First-principles data

crystal; symmetry; system; method; remark; calculated band gap [eV]; experiment
Au1 Zn5; Amm2, orthorhombic; -; GGA-PBEsol; -; 0.00; -
I2Br; C2; -1% uniaxial strain along [100]; evGW0@r2SCAN; doubtful: the step to a band edge, which was taken from another method's bands, may not hold here; 2.78; -
Ag1 Ga1 Ni1 Sc1; F-43m, cubic; -; PBEsol+DMFT; -; 0.00; -
Hf4 S6 Se4 Zr1; P3m1, trigonal; -; TPSSh; -; 1.15; -
rutile TaO2; P42/mnm; +2.25% uniaxial strain along [100]; HSE06 hybrid DFT; -; 0.00; TaO2 (P42/mnm): band gap 0.3 eV (film, spectroscopic ellipsometry)
Mo3 Ti4; Cm, monoclinic; under 15 GPa; HSE06 hybrid DFT; -; 0.00; -
FeCo3Pt2Ni2; P-4m2; at 4 GPa; HISS; -; 0.00; -
C16H11N3; P-1, triclinic; under 1 GPa; DFT-LDA; -; 1.73; -
Ir4Mn; R-3m; -; GGA-PBEsol; not the ground state; 0.00; -
Al1 Nb3; P4/mmm, tetragonal; [110]–[001] shear strain: +4.5%; GGA-PBEsol; -; 0.00; unstrained Al1 Nb3 (Pm-3n): band gap 0 eV (a metal, no gap)
NaLiZnO2; P3m1; -; HSEsol; -; 3.27; -
Mg2 Ti1 Zn1; P4/mmm, tetragonal; -; WC; -; 0.00; -
C4 Hf1 Nb1 Ta1 Ti1; P-1, triclinic; biaxial ε_∥ = -0.8%, (100) plane; HSE06 hybrid DFT; -; 0.00; -
As3 Ga4 Sb1; Cm, monoclinic; +3% uniaxial deformation along [001], cell otherwise fixed; GGA-PBEsol; -; 0.00; GaAs0.75Sb0.25 (alloy, F-43m): band gap 1.08 eV (film, 300 K, photoemission)
Ba1 Ca2 I6; P-31m, trigonal; under 1 GPa; HSE06 hybrid DFT; -; 4.34; -
Mn1 Te1; F-43m, cubic; biaxial ε_∥ = -0.75%, (111) plane; PBEsol+SOC; -; 0.00; Mn1 Te1 (zincblende, F-43m): band gap 3.2 eV (film)
TaNbSn4; I422; +3% biaxial strain in the (110) plane; HSE06 hybrid DFT; -; 0.00; -
C3 Cr2 Ti2; C2/m, monoclinic; -; OFR2; -; 0.00; -
Gd2HfN2S2; I4/mmm; -; HSE06 hybrid DFT; -; 1.56; -
Hf4TeSe3; C2; +1.6% biaxial strain in the (010) plane; HSE06 hybrid DFT; -; 0.00; -
Se2 V1; P-3m1, trigonal; antiferromagnetic order between adjacent (0001) planes; AM05+SOC; -; 0.00; -
ZrGa2-type TiAl2; -; under 6 GPa; DFT-LDA; -; 0.00; -
TlTiSe2; C2/c; -; Hartree-Fock; -; 4.40; -
Mn4 S1 Se3; P-43m, cubic; -; HSE06 hybrid DFT; "not the ground state; doubtful"; 1.41; -